DFT results

compound  space group  case  observed  method  remark  result
KMgScN2  P-4m2  +1.6% uniaxial strain along [001]  -  PET-OMAD-S+D3(BJ) (machine-learned potential)  -  volume per atom 18.3 Å3/atom
rutile TiO2  P42/mnm  -  TiO2 (anatase, I41/amd): hole mass 0.8 m_e (298 K)  PBEsol+U  -  reciprocal of the direction-averaged inverse hole effective mass 2.370 m₀
Sr2HfSnO6  C2/m  at 4.5 GPa  -  HSE06@PBE  -  calculated minimum direct band gap 5.956 eV
Fe2Co2Pt3  I4mm  -  -  GGA-PBE  -  E_f -0.11 eV/atom
wurtzite CdTe  P63mc  -  CdTe (P63mc): band gap 1.47 eV (film, UV-Vis absorption)  PBE0@PBE  -  calculated minimum direct band gap 1.986 eV
NaNO2  Imm2  -1% uniaxial strain along [010]  unstrained NaNO2 (Imm2): optical gap 3.14 eV (293.15 K, optical absorption edge)  SCAN  -  calculated E_g 2.86 eV
Ru  Fm-3m  -  Ru (P63/mmc): Debye temperature 600 K (0 K); Ru (hcp, P63/mmc): longitudinal speed of sound 6534 m/s, transverse speed of sound 3740 m/s  GFN1-xTB (tight binding)  -  longitudinal sound speed in the polycrystalline material 5.898 km s⁻¹; v_t (polycrystal) 3.552 km s⁻¹; Θ_D (elastic) 484.7 K
Li2HgBi  F-43m  -  -  r²SCAN  -  E_f -0.24 eV/atom
NbTaS2Se2  P3m1  -  -  LDA (VWN)  -  density of electronic states g(E) within roughly 0.2 eV on either side of the Fermi level 0.840 states/eV per atom
TiAl  P-6m2  -1.6% biaxial strain in the (11-20) plane  -  GGA-PBEsol  -  volume per atom 16.3 Å3/atom
Cs2HgCl4  P2_1  +1.6% biaxial strain in the (010) plane  -  GGA-PBEsol  -  average electron effective mass 0.65 m₀
greenockite (CdS)  -  -  -  PBE+D4  -  lowest q = 0 optical phonon frequency ν_opt (minus sign if imaginary) 37.15 cm⁻¹
TiVO4  I-4m2  +1.5% biaxial strain in the (001) plane  -  DFT-LDA  -  lattice constant a 3.777 Å; lattice constant c 9.011 Å; volumetric mass density 4.206 g/cm3; mean NN distance 1.904 Å; minimum first-shell distance around Ti 1.922 Å; longest Ti–X distance (X = first-shell neighbor) 1.974 Å
LiBiZr2O6  R3  -  -  GGA-PBEsol  -  volumetric mass density 6.297 g/cm3; mean NN distance 2.085 Å; lattice constant a 5.615 Å; lattice constant c 14.32 Å; ⟨d_NN⟩ (Zr site, 6-fold coordination) 2.103 Å
Fe6PdPt  P4/mmm  -  -  r²SCAN  -  calculated E_g 0.00 eV
FePd  R-3m  -  -  r²SCAN  -  volume per atom 13.8 Å3/atom
yavapaiite-type BaGeP2O8  -  -1% uniaxial strain along [100]  -  GGA-PBEsol  -  average electron effective mass 0.63 m₀
Sc2Co3Si5  C2/c  -  -  GGA-PBE  -  largest local magnetic moment (spin contribution) 0.240 Bohr magnetons
GaSb  -  -  band gap 0.68 eV (sphalerite, 298 K)  DFT-LDA  doubtful: the gap is so narrow that the bands may be crossed or inverted  calculated minimum direct band gap 0.105 eV
hexagonal close-packed Pt  -  -  Pt (Fm-3m): volume 15.09 Å³/atom (diffraction)  GGA-PBE  -  volume per atom 15.7 Å3/atom
InAlPAs  Pmm2  at 1 GPa  -  GGA-PBE  -  calculated minimum direct band gap 0.977 eV
In3Ga2N5  R-3m  on the lattice of Sc3Ga2N5  -  GGA-PBE  -  mean NN distance 2.198 Å; ⟨d_NN⟩ (In site, 6-fold coordination) 2.261 Å
SiGe  P6_3/mmc  +1.2% uniaxial strain along [11-20]  -  PET-OMat-S (machine-learned potential)  -  energy difference ΔE with respect to the unstrained lattice 1.195 meV atom⁻¹; uniaxial stress (tension positive) 1.494 GPa
Ni3Ag3Sn2  Pmm2  -  -  rSCAN  doubtful: it includes the strain energy of another functional's geometry  E_f 0.12 eV/atom